Simulation summary

When Br3Cl3Cs2Pb2 in Pmmm, No. 47 (+1.6% uniaxial strain along [010]) is calculated with DFT (PBEsol), the calculated electronic band gap is 1.40 eV. Experimentally, unstrained CsPbBr1.5Cl1.5 (alloy, Pnma) has a band gap of 2.72 eV.

We ran PET-OMat-S (machine-learned potential) on CoNiRu2Si8 in Cm, No. 8 (-3% uniaxial strain along [001]) and found that its volume per atom is 13.8 A^3/atom.

When Sc4InN5 in R-3m (-0.75% uniaxial strain along [11-20]) is calculated with DFT (PBEsol), the hole effective mass (harmonic mean over directions) is 0.381 mₑ, the strain energy is 0.806 meV/atom and the stress along the uniaxial loading direction (positive for tension) is -2.827 GPa.

When zinc-blende CSn in F-43m, No. 216 is calculated with PET-OMat-S (machine-learned potential), the formation energy is 0.75 eV atom⁻¹.

When Co2Pd in P6_3/mmc, No. 194 is calculated with DFT (PBE), the net magnetization is 1.35 μ_B/atom.

When Mo2N3Ta in P-6m2, No. 187 is calculated with PET-OMat-S (machine-learned potential), the volume per atom is 10.3 A^3/atom.

When rock-salt SeSn in Fm-3m, No. 225 is calculated with RPBE, the bulk modulus B is 44 GPa. In experiments on SeSn (GeS-type orthorhombic (Phase I), Pnma), the bulk modulus is 39.8 GPa (powder, 300 K, EOS fit to synchrotron XRD P-V data).

We ran DFT-LDA on As2In3P in P3m1, No. 156 and found that its softest optical mode frequency at q = 0 (negative if unstable) is 40.08 cm⁻¹.

When N8Si5Zr in I-4, No. 82 (on the lattice of GeSi5N8) is calculated with DFT-LDA, the softest optical mode frequency at q = 0 (negative if unstable) is -95.87 cm⁻¹.

We ran PBE+D3(BJ) on 2H-WSSe in P63mc (+2% biaxial strain in the (0001) plane) and found that its static k value is 12.8.

We ran MACE-MPA-0 (machine-learned potential) on Sn3SiO8 in C2/m and found that its volume per atom is 11.3 A^3/atom.

We ran rev-vdW-DF2 on Hf3Te8W in Imm2, No. 44 and found that its density of states N(E) averaged over approximately EF ± 0.4 eV is 0.573 states/eV per atom.